DFT results

## Ga4AlPAs4 [R3m], -2% biaxial strain in the (0001) plane
GFN1-xTB (tight binding) results
energy relative to the unstrained cell: 7.803 meV/atom
mean in-plane stress, positive in tension: -2.798 GPa

## WTiMo₂Te₈ [Pm]
PBE results
remark: doubtful: it includes the strain energy of another functional's geometry
formation energy: -0.27 eV/atom

## CSi₇ [R3], uniaxially strained by -1% along [112̄0]
MACE-MPA-0 (machine-learned potential) results
energy relative to the unstrained cell: 0.372 meV/atom
uniaxial stress, positive in tension: -0.753 GPa

## rutile GeO₂, (001) biaxial strain, ε = +2.25%
PET-OMat-S (machine-learned potential) results
volume: 10.1 Å³/atom
measured: unstrained GeO2 (P42/mnm): volume = 9.26 Å³/atom (diffraction)

## Co₃Ag₃In₂Bi₂ [Pmm2]
r2SCAN results
magnetic moment: 0.28 μB/atom

## TiZrN2 [P-6m2]
PBEsol results
density: 6.583 g/cm³
mean distance to the nearest neighbour: 2.175 Å
lattice constant a: 3.045 Å
lattice constant c: 5.249 Å
mean distance from the Ti site to its 6 nearest neighbours: 2.156 Å

## La₂YTaO₇ [Cmmm]
SevenNet-0+D3(BJ) (machine-learned potential) results
formation energy: -3.42 eV/atom

## β-Ge₃N₄
r2SCAN results
electron effective mass: 0.25 m_e

## K₂PtBr₆ [Fm3̄m], at a pressure of 2 GPa
MACE-MPA-0 (machine-learned potential) results
remark: without LO-TO splitting
highest zone-center phonon: 228 cm-1
measured: K2PtBr6 (cubic, Fm-3m) at ambient pressure: highest zone-centre phonon = 251 cm⁻¹ (powder, infrared and INS)

## AsTe [Fm3̄m], (111) biaxial strain, ε = +1%
LDA results
energy relative to the unstrained cell: 0.891 meV/atom
mean in-plane stress, positive in tension: 0.679 GPa

## GaAlSb₂ [R3m]
PBEsol results
remark: doubtful: the gap is so narrow that the bands may be inverted
electron effective mass: 0.03 m_e

## Na₃Cu₅O₄ [Cm]
PET-OMat-S+D3(BJ) (machine-learned potential) results
volume: 13.5 Å³/atom

## wurtzite InSb, under biaxial strain of +2% in the (0001) plane, other dimensions fixed
r2SCAN results
mean distance to the nearest neighbour: 2.870 Å
shortest distance from Sb to its first shell of neighbours: 2.870 Å
longest distance from Sb to its first shell of neighbours: 2.880 Å

## Mn₂NiNb₂O₈ [C2/c]
PBE+U results
magnetic moment: 0.00 μB/atom

## GaB₃N₂P₂ [Imm2], under biaxial strain of +1.6% in the (010) plane, other dimensions fixed
PBE+D3(BJ) results
mean distance to the nearest neighbour: 1.716 Å
shortest distance from N to its first shell of neighbours: 1.442 Å
longest distance from N to its first shell of neighbours: 1.684 Å

## BaSrTi₂O₆ [Fm3̄m], uniaxially strained by -0.5% along [110]
r2SCAN results
electron effective mass: 0.62 m_e

## Co₂NiSi₆ [P3̄m1], (0001) biaxial strain, ε = -3.6%
LDA results
density of states within about 0.2 eV of the Fermi level: 0.236 states/eV per atom

## PtCu₄ [Immm], under biaxial strain of +2.4% in the (001) plane, other dimensions fixed
MACE-MPA-0 (machine-learned potential) results
energy relative to the unstrained cell: 14.32 meV/atom
mean in-plane stress, positive in tension: 6.969 GPa

## LaNi₂SnPb [I4mm]
PBE results
density: 8.783 g/cm³
mean distance to the nearest neighbour: 2.713 Å
lattice constant a: 4.555 Å
lattice constant c: 10.61 Å
mean distance from the Pb site to its 4 nearest neighbours: 2.602 Å

## TlPb₂ [P6/mmm]
vdW-DF-cx results
density of states within about 0.2 eV of the Fermi level: 0.512 states/eV per atom

## MoS2, sheet, -0.8% uniaxial strain in its plane, at right angles to a shortest lattice vector
HSE06 results
theoretical smallest direct gap: 2.195 eV

## alpha-GaAsO₄ [P3₁21], under biaxial strain of +3% in the (112̄0) plane, other dimensions fixed
LDA results
electron effective mass: 0.47 m_e

## MnRhCd₂ [Fm3̄m]
LDA (VWN) results
magnetic moment: 0.91 μB/atom

## Sn₄Se₅S₃ [Cm], uniaxially strained by +1% along [100]
PBE+D3 results
remark: doubtful
hole mass (harmonic mean over directions): 0.724 m_e